Simulation summary

We ran DFT-PBEsol on the CuAgLaGe<sub>2</sub>(100) surface (No. 119) (4.3 Å film) and found that its surface energy is 1.25 J/m². We ran DFT-r2SCAN on the (001) surface of PdAu2Sn2 (C2/c) (9.8 Å film) (remark: doubtful) and found that its density of states within about 0.2 eV of the Fermi level is 0.460 states/eV per atom. We ran DFT-r2SCAN on Ta<sub>3</sub>Sr<sub>5</sub>SbO<sub>15</sub> (No. 156) and found that its hole mass (harmonic mean over directions) is 1.674 m_e. We ran HSEsol on the (100) surface of Ba2MgBi2 (Cmc21) (9.9 Å film) and found that its calculated smallest direct gap is 0.798 eV. We ran r2SCAN+SOC on a neutral Ge vacancy (site 3 of 4) in Hf5Ti5Ge6 (Amm2) (32-atom cell, from the pure elements) (remark: doubtful: it includes the strain energy of another functional's geometry) and found that its formation energy is 4.23 eV. When a neutral Ba vacancy (site 1 of 2) in Ba4AgGe (C2/c) (24-atom cell) is calculated with DFT-HSE06, the density of states within about 0.4 eV of the Fermi level is 0.704 states/eV per atom. We ran rev-vdW-DF2 on a (100) film of Rh<sub>5</sub>Nb (about 8 Å thick, with Hf for the outermost Nb) and found that its work function is 4.69 eV. We ran DFT-r2SCAN on a neutral Ti-on-In antisite in Y3In3TiS8 (R-3m) (30-atom cell, from the pure elements) and found that its formation energy is -0.08 eV. When a sheet of BaPbI is calculated with DFT-r2SCAN, the lattice constant a is 4.973 Å and the height between the outermost atoms is 9.175 Å. When the (100) surface of Fe5Ir (Cmmm) (8.1 Å film) is calculated with DFT-PBEsol, the density of states within about 0.2 eV of the Fermi level is 0.963 states/eV per atom, the spin polarisation near the Fermi level is -2.49 % and the largest spin moment on one atom is 2.769 μB. We ran HSE12 on the (001) surface of LiTiSi2O6 (C2/c) (5.0 Å film) and found that its magnetic moment is 0.10 μB per atom. We ran DFT-r2SCAN on Zr2TiNi4Si4 (Imm2) and found that its formation energy is -0.88 eV per atom. When a Sc dopant on a Sr site in ordered Sr<sub>0.5</sub>Ca<sub>0.5</sub>Ag (No. 123) (1 in 8) is calculated with DFT-PBEsol, the substitution energy is 0.37 eV. When a neutral Se-on-Pt antisite (site 3 of 4) in TiPt4Se8Te2 (P3m1) (45-atom cell) is calculated with rVV10, the density of states within about 0.4 eV of the Fermi level is 0.423 states/eV per atom, the spin polarisation near the Fermi level is 7.13 %, the net spin moment of the cell is 0.452 μB and the largest spin moment on one atom is 0.150 μB. When an Ir dopant on a Pd site in PdBa<sub>4</sub>P<sub>2</sub> (No. 122) (1 in 4) is calculated with PET-OMat-S (machine-learned potential), the substitution energy is 1.56 eV. We ran vdW-DF3-opt2 on the CuPt<sub>3</sub>(110) surface (No. 123) (9.7 Å film) and found that its density of states within about 0.2 eV of the Fermi level is 1.392 states/eV per atom. When In<sub>4</sub>Sr<sub>2</sub>O<sub>7</sub>N (No. 28) (middle pair) is calculated with MS-B86bl (remark: doubtful: it includes the strain energy of another functional's geometry), the interaction energy of the pair (negative for attraction) is 0.082 eV. We ran MS0 on a Hg dopant on an Al site in CsCl-type AlFe (12.5% Hg) and found that its net spin moment of the cell is 17.14 μB and its largest spin moment on one atom is 2.270 μB. We ran DFT (LDA) on a (001) film of GaZn<sub>2</sub>Ag<sub>8</sub> (about 12 Å thick (on the ordered crystal's own axes)) and found that its work function is 4.53 eV. When the TaO<sub>2</sub>(001) surface (No. 14) (10.1 Å film) is calculated with r2SCAN+rVV10, the calculated smallest direct gap is 0.832 eV. Experiment gives TaO2 (P42/mnm) a band gap of 0.3 eV (film, spectroscopic ellipsometry). When Sc substituting for Zr (site 4 of 6) in Zr10IrSb5 (C2) (1 in 20) is calculated with BEEF-vdW, the substitution energy is -0.08 eV. When Sb<sub>2</sub>Se<sub>3</sub> (No. 11) is calculated with r2SCAN+SOC (remark: doubtful: it includes the strain energy of another functional's geometry), the formation energy is -0.23 eV per atom. When Sb2Se3 (Pnma) is measured, the formation enthalpy is -30.5 kcal/mol, or -0.265 eV/atom (298 K, high-temperature calorimetry). We ran HSE06+D3 on a sheet of HRhS<sub>2</sub> (No. 31) (1 layer) and found that its ionization energy is 6.15 eV. When a Si dopant on a Ti site in TiSn<sub>2</sub>O<sub>4</sub> (No. 135) (1 in 4) is calculated with LAK (remark: doubtful: it includes the strain energy of another functional's geometry), the substitution energy is 2.60 eV.